ZrSHBr [Cm]
functional: HSE06+D3
cell volume per atom: 18.1 Å^3/atom

Sr2NiCuSb2 [P-6m2]
functional: PBEsol
cell volume per atom: 24.9 Å^3/atom

KAuO2 [Cmcm], -0.75% biaxial strain in the (001) plane
functional: r2SCAN
cell volume per atom: 18.8 Å^3/atom
observed: unstrained KAuO2 (Pmmm): volume = 15.75 Å³/atom (diffraction)

HfMnPtRh [F-43m]
functional: PET-OMat-S (machine-learned potential)
cell volume per atom: 16.3 Å^3/atom

CuZr2Sb3 [P-4m2]
functional: r2SCAN
cell volume per atom: 22.2 Å^3/atom
observed: volume = 22.51 Å³/atom (diffraction)

Lu2C3N6 [R32], +0.75% biaxial strain in the (10-10) plane
functional: AM05
cell volume per atom: 15.3 Å^3/atom
observed: unstrained Lu2C3N6 (R32): volume = 15.16 Å³/atom (293 K, diffraction)

VTaC [P2_1/m]
functional: SevenNet-0 (machine-learned potential)
cell volume per atom: 12.8 Å^3/atom

Ca2MgO3 [P-3m1]
functional: r2SCAN
cell volume per atom: 12.2 Å^3/atom